Q: What does r2SCAN give for HfSeH₂ in R3m (-0.75% (0001) biaxial strain)?
A: The volume is 11.8 Å³/atom.

Task: estimate the B3LYP+SOC result for paraelectric Al₂BaO₄.
Answer: volume 15.3 Å³/atom
Experimentally, it has a volume of 14.88 Å³/atom (diffraction).

Task: estimate the AM05 result for Pt.
Answer: volume 14.9 Å³/atom
Measurements on Pt (Fm-3m) find a volume of 15.09 Å³/atom (diffraction).

Task: estimate the SevenNet-0 (machine-learned potential) result for CuIn₂Pd₅ in I4/mmm.
Answer: volume 16.2 Å³/atom